chalcopyrite magnesium silicon nitride (+3% uniaxial strain along [110]) was studied in PET-OMAD-S+D3(BJ) (machine-learned potential), where its volume per atom equals 10.4 Å³/atom.

Within DFT (PBEsol), LaScSi2O7 (C2, monoclinic) (at 16 GPa) is found to have a volume per atom of 11.1 Å³/atom.

In the lab, Ag (Fm-3m) shows a volume of 17.06 Å³/atom (diffraction). silver (Ag) was studied in WC, where its volume per atom equals 16.8 Å³/atom.

Within DFT (PBEsol), GaAlNP (Pmc21) (-1.5% biaxial strain in the (001) plane) is found to have a volume per atom of 14.7 Å³/atom.

hafnium carbide (HfC) (P63mc, hexagonal) was studied in DFT (PBEsol), where its volume per atom equals 14.2 Å³/atom.

Within PET-OMAD-S (machine-learned potential), Zn2TeS (P4/mmm, tetragonal) is found to have a volume per atom of 19.5 Å³/atom.

When Ni3Fe (Pm-3m) is measured, the volume is 11.14 Å³/atom (diffraction). Within CHGNet 0.3.0 (machine-learned potential), L12 Ni3Fe is found to have a volume per atom of 10.9 Å³/atom.

CsKCrF6 (F-43m) was studied in DFT-LDA, where its volume per atom equals 16.0 Å³/atom.

Within rev-vdW-DF2, NbPt3SSe7 (P3m1) is found to have a volume per atom of 21.1 Å³/atom.

Within PET-OMat-S (machine-learned potential), LaYH6O6 (P-6) (-2.4% biaxial strain in the (0001) plane) is found to have a volume per atom of 9.4 Å³/atom.

Within DFT (PBEsol), GaAlO3 (R-3) (at 1.5 GPa) is found to have a volume per atom of 9.1 Å³/atom.

Within DFT-LDA, InAlSb2 (P3m1, trigonal) is found to have a volume per atom of 30.6 Å³/atom.